{"formula": "Na2LiPO4", "sg": "#7", "xc": "DD-r2SCANH", "E_g^dir − E_g (DD-r2SCANH) [eV]": 0.11}
{"formula": "Ti3TaSn2B4", "sg": "#187", "xc": "DFT-PBE", "formation energy [eV/atom]": -0.70}
{"formula": "Ag2BaSnSe4", "sg": "#23", "xc": "DFT-PBE", "net magnetic moment μ [Bohr magnetons per atom]": 0.00}
{"formula": "Mg3(O2)4", "sg": "#166", "xc": "DFT-HSE06", "computed bandgap energy [eV]": 0.08}
{"formula": "LiYSe2", "sg": "R-3m", "xc": "r2SCAN+D4", "net magnetic moment μ [Bohr magnetons per atom]": 0.00}
{"formula": "Cu2CoI4", "sg": "I-42m", "case": "double counting: following, kelvin: 600", "xc": "PBEsol+DMFT at 600 K", "proportion of states on the magnetic ions at the poorer edge of the DMFT band gap, defined as 0 if the gap is absent or set by a broad band [%]": 9}
{"formula": "Mn6Ir2N", "sg": "#139", "xc": "DFT-r2SCAN", "formation energy [eV/atom]": -0.39}
{"formula": "SmNi3Sn2", "sg": "#191", "xc": "DFT-PBE", "elastic shear modulus [GPa]": 35.1, "E [GPa]": 95}
{"formula": "zinc blende ZnSe", "xc": "DFT-r2SCAN", "bulk modulus B_0 [GPa]": 65, "lab value": "bulk modulus = 64 GPa"}
{"formula": "KYS2", "sg": "#166", "xc": "DFT-PBE", "mass density [g/cc]": 3.05, "energy relative to competing phases [meV atom⁻¹]": -186, "cohesive energy per atom [eV/atom]": 4.71}
{"formula": "Gd9O6N5", "sg": "#10", "xc": "DFT-PBE", "formation energy [eV/atom]": -2.43}
{"formula": "GdNiSi", "sg": "#62", "xc": "DFT-r2SCAN", "net magnetic moment μ [Bohr magnetons per atom]": 0.00}
{"formula": "MnSbS2Cl", "sg": "#62", "xc": "r2SCAN+rVV10", "computed minimum direct band gap [eV]": 1.68}
{"formula": "La2InGa2", "sg": "Pbam", "xc": "DFT-r2SCAN", "mass density [g/cc]": 6.63, "energy relative to competing phases [meV atom⁻¹]": 15, "cohesive energy per atom [eV/atom]": 3.92, "D(E_F) [per eV per atom]": 0.34}
{"formula": "NaHg2O2I", "sg": "Cccm", "xc": "r2SCAN+rVV10", "mass density [g/cc]": 7.60, "energy relative to competing phases [meV atom⁻¹]": -32, "cohesive energy per atom [eV/atom]": 2.46}
{"formula": "YNiPdIn", "sg": "#216", "xc": "DFT-r2SCAN", "mass density [g/cc]": 8.44, "cohesive energy per atom [eV/atom]": 4.41, "D(E_F) [per eV per atom]": 0.55}
{"formula": "CaY2Te4", "sg": "#166", "xc": "DFT-PBE", "formation energy [eV/atom]": -1.46}
{"formula": "YNi4Be", "sg": "#191", "xc": "DFT-PBEsol", "net magnetic moment μ [Bohr magnetons per atom]": 0.00}
{"formula": "NdTeI", "sg": "#166", "xc": "DFT-PBE", "volume per atom [Å3/atom]": 44.5}
{"formula": "cubic antiperovskite Sr3SiO", "sg": "Pm-3m", "case": "no spin", "xc": "DFT-r2SCAN", "volume per atom [Å3/atom]": 25.5, "lab value": "Sr3SiO (Pnma): volume = 25.54 Å³/atom (diffraction)"}
{"formula": "Co2Pd2Pt6Si", "sg": "#123", "xc": "DFT-r2SCAN", "formation energy [eV/atom]": -0.24}
{"formula": "BaBe2As2", "sg": "#139", "case": "spin-unpolarized", "xc": "DFT-PBE", "formation energy [eV/atom]": -0.63}
{"formula": "Hf2Zr2In", "sg": "#11", "xc": "DFT-r2SCAN", "volume per atom [Å3/atom]": 22.4}
{"formula": "Na3AgCdOF4", "sg": "#99", "xc": "DFT-r2SCAN", "mass density [g/cc]": 4.89, "energy relative to competing phases [meV atom⁻¹]": 63, "cohesive energy per atom [eV/atom]": 3.58}